Compound, Space group, Case, Theory, Remark, Result
"BP:Be ([Be] = 10^19.3 cm⁻³, growth temperature 1100 °C, anion share 1)", -, -, VASP (PBEsol with hybrid band edges), "in holes, at the solubility limit", log10 doping limit (cm⁻³) 18.03
monoclinic KNa(N₃)₂(101̄) surface, C2/m, -, r²SCAN+rVV10, -, surface energy σ 0.35 J/m^2
cubic CaLuAg₂(331) surface, Fm3̄m, -, r²SCAN, -, surface energy σ 0.91 J/m^2
tetragonal ThIrSn₃, I4mm, -, r²SCAN+rVV10, -, formation energy -0.42 eV per atom
orthorhombic KNa₅P₂, Immm, -, r²SCAN+rVV10, -, mean atomic volume 28.6 Å3/atom
orthorhombic Ba₃Ca₂LaSi₃, Pmmn, -, GGA-PBE, -, energy relative to the most stable decomposition products 49 meV atom⁻¹; D(EF) 0.63 per eV per atom
"crystal of BAs with beryllium doping of 10^18.84 per cm³, thermally annealed at 900 °C following 900 °C growth at anion share 0.15 under hydrogen at 10^−3 bar", -, -, VASP (PBEsol with hybrid band edges), -, common logarithm of the number of holes per cubic centimeter 18.84; dopant supersaturation -0.180 eV
tetragonal Rb₆Ba₃P₄S₁₆, P4̄, -, an estimate of Eu²⁺'s light (r²SCAN+U ΔSCF and a learned potential's force constants), -, estimated Eu²⁺ Stokes shift 0.40 eV; estimated spectral width of the luminescence band of divalent europium at 300 K 252 meV
tetragonal Zr₂Sb(001) surface, I4/mmm, -, r²SCAN, -, energy barrier for dissociating gaseous H₂ on the surface (r²SCAN) 0.18 eV; DFT-r2SCAN reaction barrier for H₂ dissociation from the adsorbed molecular precursor 0.49 eV; r2SCAN transition-state energy for H₂ dissociation 0.18 eV; adsorption energy of the undissociated H₂ molecule with the r²SCAN meta-GGA -0.31 eV; r²SCAN co-adsorption energy of adjacent H₂ fragments -0.27 eV
CsSiN2H, Cm, -, r²SCAN+rVV10, -, mean atomic volume 16.0 Å3/atom
Th4CN3, Pm-3m, (100) surface, r²SCAN, -, surface energy σ 1.17 J/m^2
"SnS–30% SnSe solid solution with 10^18.4 cm⁻³ Na doping, grown at 300 °C (anion share 1)", -, -, VASP (PBEsol), -, common logarithm of the number of holes per cubic centimeter 19.15; acceptor level measured from the valence-band edge 0.00142 eV; dopant supersaturation -0.363 eV
NiAgSb2, P-3m1, -, r²SCAN, -, formation energy -0.10 eV per atom
"Si: the Si(001) surface with 2 F and 1 Si added, structure c56b32", -, -, our DFT code (PBEsol), -, ΔE vs. initial structure 0.34 eV
monoclinic InAlF₄, C2/c, -, r²SCAN+rVV10, -, net magnetization 0.00 Bohr magnetons per atom
"HfO2: monoclinic HfO2 with 1 C, 1 F and 3 H added, and 1 O removed, structure fc10a5", -, -, our DFT code (PBEsol), -, ΔE vs. initial structure -3.89 eV
tetragonal BaCuN(110) surface, I4/mmm, -, r²SCAN+rVV10, -, WF 1.82 eV
tetragonal BaPt₂As₂(112) surface, P4/nmm, -, r²SCAN, -, surface energy σ 0.60 J/m^2
monoclinic NaNi₂As₂(001) surface, C2/m, spin polarization neglected, r²SCAN, -, WF 2.39 eV
orthorhombic LaIrAl, Pnma, -, r²SCAN, -, density ρ 9.44 g/cm³; energy relative to the most stable decomposition products -13 meV atom⁻¹; E_coh per atom 5.77 eV per atom; D(EF) 0.57 per eV per atom
tetragonal Ta₄N₅, I4/m, compare: mixture, PBEsol against the same mixture, -, formation energy with respect to competing phases (PBEsol) -4 meV atom⁻¹
hexagonal ScMgGa, P6̄2m, -, GGA-PBE, -, mean atomic volume 20.2 Å3/atom
PbBi2O6, P-31m, -, r²SCAN+rVV10, -, density ρ 8.44 g/cm³; energy relative to the most stable decomposition products 89 meV atom⁻¹; E_coh per atom 3.85 eV per atom
hexagonal TiS₂ (titanium disulfide), P6₃mc, -, r²SCAN+D4, -, sliding energy barrier 0.93 meV Å⁻²; sliding energy barrier (higher value if there are two interlayer gaps) 0.93 meV Å⁻²